Within HSE06, AsNbO4 in Cmc2_1 is found to have a V/N of 13.1 A^3/atom.
Nb2PdPt in I4/mmm was studied in LDA, where its V/N equals 15.5 A^3/atom.
KNa2S3SbSe in Cm was studied in PBEsol, where its V/N equals 25.8 A^3/atom.
Cu3Ni in Pm-3m was studied in PBEsol, where its V/N equals 11.0 A^3/atom.
Within PBEsol, Cl4H2NaRb in I422 is found to have a V/N of 22.8 A^3/atom.
Within r²SCAN, B2 InRh (+1.6% biaxial strain in the (110) plane) is found to have a V/N of 16.7 A^3/atom. Experiment gives unstrained InRh (Pm-3m) a volume of 16.32 Å³/atom (diffraction).
D022 Ni3V in I4/mmm (-0.75% biaxial strain in the (001) plane) was studied in MEAM (force field), where its V/N equals 11.9 A^3/atom. Experiment gives unstrained Ni3V (I4/mmm) a volume of 11.31 Å³/atom (diffraction).
Cs2ZrBr5I in I4mm was studied in SevenNet-l3i5 (machine-learned potential), where its V/N equals 40.9 A^3/atom.
Fr2Ga2OSb2 in C2/m was studied in HSE06, where its V/N equals 32.2 A^3/atom.
Within PET-OMAD-S (machine-learned potential), WMo2Ta in P4/mmm is found to have a V/N of 15.9 A^3/atom.
Within HISS, As3CuPb2 in Cc is found to have a V/N of 26.8 A^3/atom.
Within r²SCAN, L12 CrPt3 is found to have a V/N of 14.8 A^3/atom. In the lab, it shows a volume of 14.52 Å³/atom (diffraction).